Calculations on orthorhombic Si₇C₄Ge₃ [Imm2, no. 44] ((001) biaxial strain, ε = -2.4%) with PBEsol yield a mean atomic volume of 13 A^3/atom.

With MACE-MPA-0 (machine-learned potential), we obtain for monoclinic Fe₂BaP₂Br₂ [C2/m, no. 12] a mean atomic volume of 23 A^3/atom.

With PBE, we obtain for InGaSbAs [R3m] a mean atomic volume of 30 A^3/atom.

With r2SCAN+rVV10, we obtain for In2Al4N3Sb3 [P3m1] (at 2 GPa) a mean atomic volume of 18 A^3/atom.

With PBE, we obtain for rhombohedral Zn₁₂MoW [R3̄m, no. 166] ((0001) biaxial strain, ε = -4.5%) a mean atomic volume of 15 A^3/atom.

Calculations on cubic ScLiAg₂I₆ [Fm3̄m, no. 225] (under 6 GPa) with PBE yield a mean atomic volume of 30 A^3/atom.

Calculations on pyrite-type NiAs₂ [Pa3̄, no. 205] with MACE-MPA-0 (machine-learned potential) yield a mean atomic volume of 16 A^3/atom. In the lab, it shows a volume of 16.01 Å³/atom (diffraction).

Calculations on monoclinic Sn₂Ge₃Si₃ [Cm, no. 8] (ε_[001] = -0.8%, uniaxial) with LDA yield a mean atomic volume of 24 A^3/atom.